Calculated properties

With r²SCAN+rVV10, we obtain for Ag₂S₂O₅ (space group Imm2) an average volume per atom of 14.0 Å^3/atom.
In the lab, Pa (I4/mmm) shows a volume of 24.94 Å³/atom (diffraction). Calculations on protactinium (Pa) (space group Pm-3n) with r2SCAN yield an average volume per atom of 24.3 Å^3/atom.